DFT results

tetragonal strontium aluminum telluride (SrAl2Te4) (I422) by rev-vdW-DF2 → shear modulus (Hill average) 17.38 GPa, Young's modulus (Hill average) 43.36 GPa, elastic constant C11 39.28 GPa, elastic constant C12 22.40 GPa, elastic constant C13 16.02 GPa
elpasolite Cs2NaLaCl6 by PET-MAD-S 1.6 (machine-learned potential) → shear modulus (Hill average) 10.31 GPa, Young's modulus (Hill average) 26.31 GPa, elastic constant C11 40.56 GPa, elastic constant C12 9.06 GPa, elastic constant C44 7.72 GPa, Poisson's ratio (Hill average) 0.276
Re3MoO12 (Cmmm) by PET-OMat-S (machine-learned potential) → shear modulus (Hill average) 125.3 GPa, Young's modulus (Hill average) 317.3 GPa, Poisson's ratio (Hill average) 0.266, longitudinal speed of sound in a polycrystal 7.822 km/s, transverse speed of sound in a polycrystal 4.417 km/s, elastic Debye temperature 611.6 K
tetragonal magnesium tin sulfide (MgSnS2) (P4/mmm) by PET-OMat-S (machine-learned potential) → shear modulus (Hill average) 32.95 GPa, Young's modulus (Hill average) 84.23 GPa, elastic constant C11 104.0 GPa, elastic constant C12 59.64 GPa, elastic constant C13 26.80 GPa, elastic constant C33 134.6 GPa
rhombohedral yttrium aluminum sulfide (YAlS3) (R32) by MACE-MPA-0+D3(BJ) (machine-learned potential) → shear modulus (Hill average) 33.78 GPa, Young's modulus (Hill average) 90.01 GPa, elastic constant C11 134.8 GPa, elastic constant C12 72.72 GPa, elastic constant C13 64.72 GPa, elastic constant C33 131.7 GPa
tetragonal Mn-Pd-Ni compound MnPdNi6 (P4/mmm) by MACE-MPA-0 (machine-learned potential) → shear modulus (Hill average) 88.57 GPa, Young's modulus (Hill average) 229.0 GPa, elastic constant C11 262.4 GPa, elastic constant C12 148.7 GPa, elastic constant C13 145.2 GPa, elastic constant C33 252.2 GPa
hexagonal InN by PBE → shear modulus (Hill average) 53.63 GPa, Young's modulus (Hill average) 140.6 GPa, elastic constant C11 202.8 GPa, elastic constant C12 95.44 GPa, elastic constant C13 77.47 GPa, elastic constant C33 210.8 GPa; vs experimental value: C12 = 104 GPa (wurtzite, 300 K); InN (P63mc): C11 = 225 GPa (film, grazing-incidence inelastic x-ray scattering), C13 = 108 GPa (film, grazing-incidence inelastic x-ray scattering), C33 = 265 GPa (film, grazing-incidence inelastic x-ray scattering)
monoclinic ordered W0.75Mo0.25Si2 (P2/m) by PET-MAD-S 1.6 (machine-learned potential) → shear modulus (Hill average) 174.5 GPa, Young's modulus (Hill average) 405.8 GPa, Poisson's ratio (Hill average) 0.163, longitudinal speed of sound in a polycrystal 6.912 km/s, transverse speed of sound in a polycrystal 4.387 km/s, elastic Debye temperature 606.1 K
tetragonal calcium titanium iron oxide (Ca2TiFeO6) (P4/mmm) by PET-OMat-S (machine-learned potential) → shear modulus (Hill average) 84.33 GPa, Young's modulus (Hill average) 215.1 GPa, elastic constant C11 274.7 GPa, elastic constant C12 96.85 GPa, elastic constant C13 97.53 GPa, elastic constant C33 304.7 GPa
Sn2GeSiO8 (Pmmm) by MACE-MPA-0 (machine-learned potential) → shear modulus (Hill average) 103.5 GPa, Young's modulus (Hill average) 264.7 GPa
calcite-type AlBO3 by MACE-MPA-0 (machine-learned potential) → shear modulus (Hill average) 128.2 GPa, Young's modulus (Hill average) 321.0 GPa, elastic constant C11 470.2 GPa, elastic constant C12 150.6 GPa, elastic constant C13 92.91 GPa, elastic constant C33 357.4 GPa
trigonal cadmium zinc sulfide (CdZn2S3) (P3m1) by LDA → shear modulus (Hill average) 27.91 GPa, Young's modulus (Hill average) 74.79 GPa, elastic constant C11 118.5 GPa, elastic constant C12 55.79 GPa, elastic constant C13 52.50 GPa